{"formula": "ZnY2Pd3", "sg": "P4/mmm", "xc": "PET-OMat-S (machine-learned potential)", "remark": "without LO-TO splitting", "highest optical phonon frequency at Γ [1/cm]": 177}
{"formula": "Sr₂Co₃Sb₄", "sg": "P-4m2", "xc": "PBEsol", "remark": "without LO-TO splitting", "highest optical phonon frequency at Γ [1/cm]": 280}
{"formula": "Cs3RhF6", "sg": "C2/m", "xc": "SevenNet-0 (machine-learned potential)", "remark": "without LO-TO splitting", "highest optical phonon frequency at Γ [1/cm]": 475}
{"formula": "Zr₃GaN", "sg": "Cmcm", "xc": "PET-OMAD-S (machine-learned potential)", "remark": "without LO-TO splitting", "highest optical phonon frequency at Γ [1/cm]": 515}
{"formula": "Au₃RuF₇", "sg": "Imm2", "xc": "PBEsol", "remark": "without LO-TO splitting", "highest optical phonon frequency at Γ [1/cm]": 596}
{"formula": "Al5SeP4", "sg": "R-3m", "xc": "PET-MAD-S 1.6 (machine-learned potential)", "remark": "without LO-TO splitting", "highest optical phonon frequency at Γ [1/cm]": 394}
{"formula": "AlRuO3", "sg": "Pm-3m", "xc": "MACE-MPA-0 (machine-learned potential)", "remark": "without LO-TO splitting", "highest optical phonon frequency at Γ [1/cm]": 573}
{"formula": "double perovskite Ba₂YNbO₆", "case": "+2.4% biaxial strain in the (001) plane, other dimensions held", "xc": "r2SCAN", "remark": "without LO-TO splitting", "highest optical phonon frequency at Γ [1/cm]": 763, "observed": "unstrained Ba2YNbO6 (Fm-3m): highest zone-centre phonon = 806 cm⁻¹ (powder, Raman)"}